Simulation summary

When 3R-AgScO2 is calculated with mTASK, the calculated energy band gap is 3.10 eV. As measured, AgScO2 (R-3m) has an optical gap of 3.8 eV (powder, diffuse reflectance).